Computed values

When orthorhombic Ta6VFe (Pmmm, No. 47) is calculated with PBEsol, the average volume per atom is 16 A^3/atom.

We ran PBEsol on tetragonal UCd (P4/mmm, No. 123) and found that its average volume per atom is 20 A^3/atom.

When hexagonal zinc telluride (ZnTe) (P6_422, No. 181) is calculated with Stillinger-Weber (force field) (remark: doubtful: it relaxed to a cell whose proportions differ from the given one's by over 8%), the average volume per atom is 27 A^3/atom. As measured, ZnTe (F-43m) has a volume of 28.22 Å³/atom (diffraction).

When InAs (P63/mmc) is calculated with GFN1-xTB (tight binding) (remark: doubtful: it relaxed to a cell whose proportions differ from the given one's by over 8%), the average volume per atom is 19 A^3/atom. In experiments on InAs (F-43m), the volume is 27.79 Å³/atom (diffraction).

When orthorhombic CH3PbNO (Pnma, No. 62) is calculated with r2SCAN+rVV10, the average volume per atom is 14 A^3/atom.

When monoclinic In3GaAl2As6 (Cm, No. 8) (+1.2% biaxial strain in the (001) plane) is calculated with PBEsol, the average volume per atom is 26 A^3/atom.

We ran SCAN+rVV10 on chalcopyrite cadmium germanium diarsenide (at 2 GPa) and found that its average volume per atom is 24 A^3/atom.

When cubic Ta3MoC4 (Pm-3m, No. 221) is calculated with MS2, the average volume per atom is 11 A^3/atom.

We ran HSE06 on triclinic Cs4Se2TeS3 (P1, No. 1) (P1 order with 75% unlike pairs) and found that its average volume per atom is 40 A^3/atom.

When orthorhombic HfTa2C (Cmmm, No. 65) (+2% uniaxial strain along [100]) is calculated with PBEsol, the average volume per atom is 16 A^3/atom.

We ran PBEsol on tetragonal Co4CuIn3 (P4/mmm, No. 123) and found that its average volume per atom is 14 A^3/atom.

When triclinic Zn5HgTe6 (P1, No. 1) is calculated with Stillinger-Weber (force field) (remark: doubtful: it relaxed to a cell whose proportions differ from the given one's by over 8%), the average volume per atom is 27 A^3/atom.